First-principles data

* SrIBr [#62]: vdW-DF3-opt2 density 4.36 g/cm^3
* K2AlF5 [#123]: DFT-HSE06 computed smallest direct gap 8.71 eV
* PtIBr [#7]: r2SCAN+D4 volume per atom 29.1 Å³/atom
* Fe2P2O7 [#12]: r2SCAN+U density 3.88 g/cm^3
* Li3AuS2 [Ibam]: DFT-r2SCAN rigidity modulus 21.9 GPa, Young's modulus (Y) 56 GPa
* HgIn2Se4 [#82]: G0W0 from r2SCAN G0W0-corrected r2SCAN minimum direct band gap 1.64 eV, difference between the direct and fundamental band gaps (G0W0 from r2SCAN) 0.00 eV; vs experimental value: band gap = 1.58 eV (experimental column of Table 2)
* Li4V2O7 [#12]: DFT-r2SCAN enthalpy of formation -2.54 eV per atom
* LiLa2Co6 [I41/amd]: DFT-PBE density 7.67 g/cm^3, decomposition energy ΔE_d (compound minus competing phases) 73 meV per atom, cohesive energy 4.45 eV per atom, N(E_F) 1.42 per eV per atom
* 2H-TaS2: r2SCAN+rVV10 density 6.96 g/cm^3, N(E_F) 0.56 per eV per atom; vs experimental value: density = 6.86 g/cm³ (hexagonal)
* KNaZrF6 [#129]: DFT-r2SCAN density 2.86 g/cm^3, cohesive energy 5.08 eV per atom
* Rb2CuVCl6 [#12]: r2SCAN+rVV10 computed smallest direct gap 0.37 eV
* UGe2 [#63], no spin: DFT-r2SCAN volume per atom 20.2 Å³/atom